Computed values

compound & space group & system & experimental value & functional & remark & E_vac − E_CBM [eV] \\
\hline
In2PSb & - & (11-20) film, about 9 Å thick ({110} on the underlying cubic axes), with As for the outermost Sb & - & PBE+D4 & doubtful: the smearing may have much effect on the result & 4.16 \\
diamond cubic silicon & Fd-3m & (001) face, H-capped slab of thickness 5.4 Å & - & DFT (PBEsol) & - & 3.45 \\
GeSb2SeTe3 & - & nanosheet & - & DFT (PBEsol) & doubtful & 5.25 \\
CdZn4Te5 & R3m & (11-20) surface, 6.5 Å film & - & DFT (PBEsol) & - & 3.74 \\
cubic boron nitride & - & (110) face, 9.0-Å-thick slab & BN (cubic, F-43m): electron affinity = -0.3 eV & DFT (PBE) & - & 4.35 \\
GeO2 & - & (101) film, about 7 Å thick, with Se for the outermost O & - & DFT (PBEsol) & - & 4.63 \\
CuPt-ordered Ga0.5Al0.5As & R3m & (11-20) face, 4.0-Å-thick slab & - & MS2 & - & 3.70 \\
chalcopyrite cadmium germanium arsenide & I-42d & (110) face, 8.6-Å-thick slab & - & HSE06 hybrid DFT & - & 4.15 \\
orthorhombic GeS & Pnma & sheet, 3 layers & GeS (Pnma): electron affinity = 4.11 eV (photoemission ionisation energy minus band gap) & r2SCAN meta-GGA & - & 3.51 \\
galena (lead sulfide) & - & (110) face, 4.3-Å-thick slab & PbS (Fm-3m): electron affinity = 4.6 eV (300 K) & DFT (PBE) & - & 3.07 \\
ordered GaSe0.5S0.5 & P63mc & nanosheet, 2 monolayers & - & HSE06@PBE & doubtful & 3.94 \\
cubic SrF2 & Fm-3m & (111) surface, 9.9 Å film & - & DFT (PBEsol) & - & 1.27 \\
Sn3GeSe8 & P-3m1 & sheet, 2 layers & - & HSEsol & - & 5.55 \\
ordered Cd0.5Hg0.5S & - & (11-20)-oriented film, with a thickness of about 8 Å & - & HSE06 hybrid DFT & - & 4.19 \\
θ-Al2O3 & C2/m & (100) surface, 5.7 Å film & Al2O3 (phase not stated): electron affinity = 1.92 eV & HSE06@PBE & - & 2.26 \\
GeSiO4 & Cmmm & (010) surface, 6.1 Å film & - & DFT (PBEsol) & - & 5.59 \\
C & Fd-3m & (111) surface, 6.2 Å film, hydrogen-capped & - & HSE06 hybrid DFT & - & 0.82 \\
t-zirconia & - & (100) face, 9.0-Å-thick slab & ZrO2 (phase not stated): electron affinity = 2.5 eV & HSE06@PBE & - & 1.38 \\
NaKGeF6 & F-43m & (110) face, 11.7-Å-thick slab & - & DFT (PBE) & - & 3.07 \\
rutile tin dioxide & P42/mnm & (100) face, 11.9-Å-thick slab & SnO2 (P42/mnm): electron affinity = 5 eV & PBE0@PBE & - & 6.01 \\
K2NaCl3 & P-3m1 & (11-20) surface, 8.6 Å film & - & DFT (PBE) & - & 1.62 \\
α-quartz SiO2 & P3221 & (0001) surface, 5.5 Å film & SiO2 (amorphous): electron affinity = 0.9 eV (300 K, approximate) & PBE0@PBE & - & 3.75 \\
wurtzite gallium antimonide & P63mc & (10-10) face, 3.8-Å-thick slab & GaSb (cubic, F-43m): electron affinity = 4.06 eV (300 K) & r2SCAN meta-GGA & - & 3.68 \\
AgNO2 (silver nitrite) & Imm2 & nanosheet, layer count 1 & - & HSE06@PBE & - & 4.71 \\